Within PBEsol, monoclinic Sn7S5Se2 (C2/m, monoclinic) is found to have a VRH shear modulus G of 31.34 GPa, a VRH-averaged elastic modulus E of 79.89 GPa, a Hill-averaged Poisson ratio of 0.275, a polycrystalline longitudinal sound velocity of 4.250 km/s, an aggregate shear-wave velocity VS of 2.369 km/s and a ΘD (elastic) of 270.7 K.
monoclinic RhIrMn3Se8 (Cm, monoclinic) (at 4 GPa) was studied in LDA (remark: not the ground state), where its magnetization M equals 0.5 μ_B/atom.
Within PBEsol, tetragonal Cu4La4O4SSe3 (P4mm, tetragonal) is found to have a computed electronic band gap of 1.5 eV.
Within HSE06, cinnabar HgTe ([0001] axis strained uniaxially by -2.4%) is found to have a computed lowest direct bandgap of 1.345 eV, a median energy of optical excitations of 3.655 eV, a strain energy per atom of 1.644 meV atom⁻¹ and an axial stress under uniaxial loading (tensile positive) of -0.650 GPa. As measured, unstrained HgTe (F-43m) has a band gap of 0 eV (a semimetal, at an unstated temperature).